Simulation summary

According to r2SCAN+D3(BJ)-ATM, AgAlS2 (silver aluminum sulfide) in P6_3/mmc has a computed smallest direct gap of 2.245 eV. When AgAlS2 (I-42d) is measured, the band gap is 3.13 eV (single crystal, room-temperature gap). According to QSGW, SrCa2SSe2 in Immm (-1.2% biaxial strain parallel to (001)) has a computed smallest direct gap of 4.778 eV. At the HSE06 hybrid DFT level, Rb3VSe4 in I-43m shows a computed smallest direct gap of 2.164 eV. According to HSE06 hybrid DFT, CuNbO3 in R-3 (on the lattice of CuVO3) has a computed smallest direct gap of 2.338 eV. In the lab, unstrained CuNbO3 (C2/m) shows a smallest direct gap of 2.09 eV (powder, diffuse reflectance). According to RS-DDH, LiIn2SbTe2 in I-4m2 (+0.75% biaxial strain parallel to (110)) has a computed smallest direct gap of 1.052 eV. According to HISS, chalcopyrite silver indium sulfide (uniaxially strained by +1% along [100]) has a computed smallest direct gap of 2.087 eV, an energy relative to the unstrained cell of 0.237 meV/atom and a uniaxial stress, positive in tension of 0.312 GPa. As measured, unstrained AgInS2 (chalcopyrite, I-42d) has a band gap of 1.9 eV (298 K, low-temperature form). According to HSE06 hybrid DFT, MgHfN2 in Pnma has a computed smallest direct gap of 2.729 eV. According to GW (G0W0 from HSE06), CuCNTe in R3m has a computed smallest direct gap of 2.931 eV. At the GLLB-SC level, Cd3ZnSe3Te in Cm (uniaxially strained by +1.5% along [100]) shows a computed smallest direct gap of 1.017 eV. At the evGW@r2SCAN level, Cs2TlPO4 in Imm2 shows a computed smallest direct gap of 6.481 eV. According to HISS, Al5P2AsBi2 in I-4m2 has a computed smallest direct gap of 1.191 eV, a hole mass (harmonic mean over directions) of 0.355 m_e, a shear modulus (Hill average) of 40.76 GPa, a Young's modulus (Hill average) of 102.7 GPa, an elastic constant C11 of 136.1 GPa and an elastic constant C12 of 27.60 GPa. According to HSEsol, cubic indium nitride has a computed smallest direct gap of 0.410 eV. In the lab, it shows a band gap of 0.61 eV (zincblende, direct).